DFT results

[rVV10] monoclinic C6H2I4 (P21/c, #14): theoretical band gap = 2.42 eV
[DFT-PBEsol] tetragonal BaZrO3 (barium zirconate) (I4/mcm, #140), sheared by +6.75% between the [110] and [001] axes: theoretical band gap = 2.89 eV; vs expt.: unstrained BaZrO3 (Pm-3m): band gap = 4.97 eV (powder, 295 K, diffuse reflectance)
[DFT-r2SCAN] tetragonal LaPtIn4Ga2 (P4/mmm, #123), biaxially strained by +3% in the (001) plane, cell otherwise fixed: mean distance to the nearest neighbour = 2.810 Å, shortest distance from Ga to its first shell of neighbours = 2.426 Å, longest distance from Ga to its first shell of neighbours = 2.426 Å
[DFT-PBEsol] tetragonal Fe6GaIn (P4/mmm, #123), cell parameters taken from Fe6GaAl: magnetic moment = 1.69 μB per atom
[DFT (LDA)] orthorhombic FeSnPb (Ima2, #46), without spin polarization: density of states within about 0.4 eV of the Fermi level = 1.316 states/eV per atom
[EAM (force field)] Pt2FeNi (Imm2) (remark: doubtful: it relaxed to a cell whose proportions differ from the given one's by over 8%): lowest optical phonon at the zone centre (negative if imaginary) = 58.88 cm⁻¹
[DFT-PBEsol] trigonal SrZrTeO6 (P312, #149): theoretical band gap = 2.69 eV
[CHGNet 0.3.0+D3(BJ) (machine-learned potential)] tetragonal CSe2 (carbon diselenide) (P42/mnm, #136), under an applied pressure of 2 GPa (remark: doubtful: it relaxed to a cell whose proportions differ from the given one's by over 8%): volume = 26.4 Å³ per atom
[PBEsol+DMFT] tetragonal Sc3Fe2Au (P4/mmm, #123): largest lasting moment of a d shell in the paramagnet = 0.324 μB, largest instantaneous moment of a d shell = 1.695 μB, mass enhancement of the quasiparticles = 1.345
[DFT-PBEsol] monoclinic TiMoTaC3 (C2/m, #12): reflectance at 589 nm = 40.70 %, refractive index at 589 nm = 2.768, extinction coefficient at 589 nm = 2.115, refractive index at 193 nm = 1.928, extinction coefficient at 193 nm = 2.440
[DFT-r2SCAN] hexagonal NpCl3 (neptunium trichloride) (P63/m, #176): elastic constant C44 = 29.96 GPa, largest spin moment on one atom = 3.961 μB, Poisson's ratio (Hill average) = 0.272, longitudinal speed of sound in a polycrystal = 3.490 km/s, transverse speed of sound in a polycrystal = 1.953 km/s, elastic Debye temperature = 219.5 K
[r²SCAN+rVV10] orthorhombic ScAlTe3 (Cmc21, #36): hole mass (harmonic mean over directions) = 0.334 m_e